Formula	Space group	Case	Method	Remark	Result	lab value
SnSe (tin selenide)	-	free-standing 2D crystal	HSE06	-	electron affinity 3.18 eV	-
CuC5N3H4S	P21	+1% biaxial strain parallel to (001)	optB88-vdW	-	mean electron mass 5.19 m_e	-
VNbO4	P21	under uniaxial strain of +3% in the [100] direction	PBEsol	-	lattice constant a 5.693 Å; lattice constant b 4.611 Å; lattice constant c 5.586 Å; density 5.288 g/cm³; mean distance to the nearest neighbour 1.984 Å; shortest distance from Nb to its first shell of neighbours 1.980 Å	-
ZrSiC2	P63mc	-	PBEsol	-	calculated smallest direct gap 0.645 eV	-
ScCd2VO6	P4/mmm	-	PBEsol	-	volume 11.7 Å³/atom	-
Fe3CoNi8	P2/m	under uniaxial strain of +1.5% in the [001] direction	MACE-MPA-0 (machine-learned potential)	-	volume 11.2 Å³/atom	-
chalcopyrite cadmium germanium arsenide	-	-	MACE-MPA-0 (machine-learned potential)	-	lowest optical phonon at the zone centre (negative if imaginary) 38.37 cm⁻¹	-
GdIr3	R-3m	-	PET-OMat-S (machine-learned potential)	-	energy of formation -0.55 eV/atom	-
InGaAlAs3	Fdd2	-	PBE+D3(BJ)	doubtful: it includes the strain energy of another functional's geometry	energy of formation -0.31 eV/atom	-
V3Fe8Al	P3m1	-	PBE	-	volume 11.9 Å³/atom	-
Sr3Hf2O7	I4/mmm	on the lattice of Sr3Ti2O7	r2SCAN+SOC	-	hole mass (harmonic mean over directions) 0.672 m_e	-
ZrO2 (zirconia)	P42/nmc	+2% biaxial strain parallel to (001)	MACE-MPA-0 (machine-learned potential)	-	volume 12.1 Å³/atom	unstrained ZrO2 (P42/nmc): volume 11.16 Å³/atom (diffraction)
NaMgF3	Pm-3m	-	WC	-	calculated band gap 6.14 eV	-
Zr3Mo4CrN8	P3m1	-	PET-OMat-S (machine-learned potential)	-	lowest optical phonon at the zone centre (negative if imaginary) 63.71 cm⁻¹	-
dhcp Al	P63/mmc	at 6 GPa	PET-OMAD-S (machine-learned potential)	without LO-TO splitting	top optical phonon 364 cm-1	-
fluorite-type niobium dihydride	-	-	PET-OMat-S (machine-learned potential)	-	shear modulus (Hill average) 74.40 GPa; Young's modulus (Hill average) 197.8 GPa; elastic constant C11 272.6 GPa; elastic constant C12 153.2 GPa; elastic constant C44 86.18 GPa; Poisson's ratio (Hill average) 0.329	-
RuIr2Co	C2/m	+1.6% biaxial strain in the (001) plane, other dimensions held	PBE	-	calculated band gap 0.00 eV	-
wurtzite silicon carbide	-	-1% biaxial strain parallel to (11-20)	revPBE	-	calculated band gap 2.32 eV	unstrained SiC (2H, P63mc): band gap 3.35 eV (indirect)
GeBi2Te4	R3m	+1.5% biaxial strain in the (0001) plane	rVV10	-	lattice constant a 4.489 Å; lattice constant c 41.62 Å; density 6.864 g/cm³; mean distance to the nearest neighbour 3.091 Å; shortest distance from Ge to its first shell of neighbours 2.929 Å; longest distance from Ge to its first shell of neighbours 2.929 Å	unstrained GeBi2Te4 (trigonal, R-3m): density 7.512 g/cm³ (X-ray density)
LuMo2Fe10	Immm	-	PBE	-	largest spin moment on one atom 2.460 μB	-
CuBiOTe	P4/nmm	ε = +3% along [001], all other strain components zero	PBE	-	density of states within about 0.2 eV of the Fermi level 0.138 states/eV per atom	-
double perovskite BYNO	-	under uniaxial strain of -4.5% in the [111] direction	MACE-MPA-0 (machine-learned potential)	without LO-TO splitting	top optical phonon 789 cm-1	unstrained Ba2YNbO6 (Fm-3m): highest zone-centre phonon 806 cm⁻¹ (powder, Raman)
Hf2ZrTiS8	P-42m	-	PBE	doubtful	mean electron mass 0.67 m_e	-
MoCoNiSi6	I4mm	+3% biaxial strain in the (001) plane	LDA	-	density of states within about 0.2 eV of the Fermi level 0.387 states/eV per atom	-